[AFQMC] Br₂H₄O₂Zn (space group C2/m, no. 12): cohesive energy of the solid = 3.178 eV atom⁻¹
[r2SCAN] InAs (space group P63/mmc): mean atomic volume = 23 A^3/atom; vs expt.: InAs (F-43m): volume = 27.79 Å³/atom (diffraction)
[PBEsol] F₄MgTl₂ (space group I4/mmm, no. 139): calculated E_g^dir = 3.474 eV
[PET-OMat-S (machine-learned potential)] CCrN₂Nb₂ (space group Immm, no. 71): arithmetic mean of the Voigt and Reuss shear moduli = 101.3 GPa, E_VRH = 266.4 GPa, Hill-averaged Poisson ratio = 0.315, longitudinal sound speed in the polycrystalline material = 7.189 km s⁻¹, isotropic aggregate V_S = 3.738 km s⁻¹, elastic Debye temperature θ_D = 566.8 K